{"compound": "SrAg2Al3", "space_group": "P6/mmm", "method": "r2SCAN", "incompressibility [GPa]": 76}
{"compound": "AlHf₃", "space_group": "No. 223", "system": "fixed Nb₃Al cell", "method": "HSE06", "incompressibility [GPa]": 204}
{"compound": "Fe4Pt2Au3", "space_group": "Imm2", "method": "PET-OMat-S (machine-learned potential)", "incompressibility [GPa]": 123}
{"compound": "FeCuCaGe₂", "space_group": "No. 119", "method": "PET-OMat-S (machine-learned potential)", "remark": "not the ground state", "incompressibility [GPa]": 82}
{"compound": "Mn₃W₄", "space_group": "No. 166", "method": "PBEsol", "incompressibility [GPa]": 275}
{"compound": "FeCe₂O₄", "space_group": "No. 139", "method": "SevenNet-l3i5 (machine-learned potential)", "remark": "doubtful: it relaxed to a cell whose proportions differ from the given one's by over 8%", "incompressibility [GPa]": 124}
{"compound": "C18H16Cl2N4O2Se2", "space_group": "P-1", "method": "rVV10", "incompressibility [GPa]": 14}
{"compound": "Au₂Ta₂C", "space_group": "No. 166", "method": "PBEsol", "incompressibility [GPa]": 211}
{"compound": "Hg₂MgS₃", "space_group": "No. 9", "method": "PBEsol", "incompressibility [GPa]": 59}
{"compound": "ZnRh₃Ca₂", "space_group": "No. 166", "method": "PET-MAD-S 1.6 (machine-learned potential)", "incompressibility [GPa]": 118}
{"compound": "MnRb₃Cl₅", "space_group": "No. 140", "method": "r2SCAN", "incompressibility [GPa]": 15}
{"compound": "Ba2SrAlO", "space_group": "P4/mmm", "system": "on the lattice of Ba2SrInO", "method": "LDA", "incompressibility [GPa]": 41}
{"compound": "tin disulfide", "space_group": "No. 137", "method": "rVV10", "incompressibility [GPa]": 31, "experimental value": "SnS2 (berndtite, P-3m1): bulk modulus = 29 GPa (single crystal, linear P-V fit to 5 GPa, static compression)"}
{"compound": "Ta₇PbO₉", "space_group": "No. 123", "method": "MACE-MPA-0 (machine-learned potential)", "incompressibility [GPa]": 201}
{"compound": "AlV₃", "space_group": "No. 123", "method": "r2SCAN", "incompressibility [GPa]": 169}
{"compound": "hafnium titanate", "space_group": "No. 65", "method": "r2SCAN", "incompressibility [GPa]": 236, "experimental value": "HfTiO4 (columbite-type (alpha-PbO2), disordered cations, Pbcn): bulk modulus = 147 GPa (ceramic, 300 K, high-pressure x-ray diffraction)"}